Computed values

When Cd<sub>4</sub>Zn<sub>3</sub>S<sub>5</sub>Te<sub>2</sub> (space group No. 160) (at a pressure of 1.5 GPa) is calculated with Stillinger-Weber (force field), the frequency of the lowest Γ-point optical mode (negative values denote imaginary frequencies) is 31.02 cm-1.

We ran HSE06 on ordered Zn<sub>0.625</sub>Hg<sub>0.375</sub>S (space group No. 156) (at the lattice parameters of Cd<sub>5</sub>Hg<sub>3</sub>S<sub>8</sub>) and found that its calculated E<sub>g</sub> is 1.14 eV.

When Ga2SiS (space group I-42d) (-1% uniaxial strain along [100]) is calculated with PBEsol (remark: without LO-TO splitting), the top zone-centre optical mode is 404 cm-1.

We ran PBEsol on GeCu (space group No. 194) and found that its ρ<sub>ph</sub>(300 K) in the ab plane is 8.275 μΩ-cm, its phonon-induced electrical resistivity in the c direction at 300 K is 10.48 μΩ-cm, its λ<sub>e</sub>-ph is 0.541 and its electron mean free path (EMFP) at 300 K is 8.975 nm.

We ran HISS+SOC on Mg<sub>2</sub>LaZn<sub>2</sub> (space group No. 139) (ε<sub>biax</sub> = -3% in the (110) plane) and found that its V/N is 22.5 Å3/atom.

We ran r2SCAN on RbMgCsF<sub>4</sub> (space group No. 107) (at the lattice parameters of RbMgTlF<sub>4</sub>) and found that its frequency of the lowest Γ-point optical mode (negative values denote imaginary frequencies) is 77.59 cm-1, its one-third of the trace of the high-frequency dielectric tensor is 2.262, its directionally averaged long-wavelength refractive index is 1.504 and its double refraction (n<sub>e</sub> − n<sub>o</sub>) is -0.008.

When YTiRuAg (space group No. 99) (at the lattice parameters of YScRuAg) is calculated with HSE06, the density of states within about 0.2 eV of the Fermi energy is 0.657 states/eV per atom and the mean Fermi speed is 3.348 10⁵ m/s.

When Ta<sub>3</sub>MnRh<sub>4</sub> (space group No. 139) is calculated with PBEsol, the frequency of the lowest Γ-point optical mode (negative values denote imaginary frequencies) is 77.47 cm-1.

We ran r2SCAN on orthorhombic CrB and found that its a-axis length is 2.906 Å, its unit-cell parameter b is 7.800 Å, its lattice constant c is 2.903 Å, its mass per unit volume is 6.338 g cm⁻³ and its nearest-neighbor distance averaged over all atoms is 1.959 Å. Measurements on it find a = 2.96, b = 7.81, c = 2.94 Å (diffraction, on the paper's own axes) and a density of 6.2 g/cm³ (single crystal).

When CuHg<sub>2</sub>AlS<sub>4</sub> (space group No. 82) is calculated with PET-MAD-S 1.6 (machine-learned potential), the G<sub>H</sub> is 21.46 GPa, the polycrystalline Young's modulus (Hill) is 58.20 GPa, the elastic stiffness coefficient c<sub>11</sub> is 85.13 GPa, the elastic stiffness coefficient c<sub>12</sub> is 60.03 GPa, the elastic stiffness coefficient c<sub>13</sub> is 58.69 GPa and the elastic stiffness coefficient c<sub>33</sub> is 80.66 GPa.

We ran EAM (force field) on MoPd5 (space group P-62m) and found that its G<sub>H</sub> is 37.79 GPa, its polycrystalline Young's modulus (Hill) is 105.3 GPa, its elastic stiffness coefficient c<sub>11</sub> is 218.6 GPa, its elastic stiffness coefficient c<sub>12</sub> is 148.5 GPa, its elastic stiffness coefficient c<sub>13</sub> is 115.6 GPa and its elastic stiffness coefficient c<sub>33</sub> is 279.1 GPa.

When MoPd (space group Pmma) is calculated with PET-OMAD-S (machine-learned potential) (remark: without LO-TO splitting), the top zone-centre optical mode is 221 cm-1.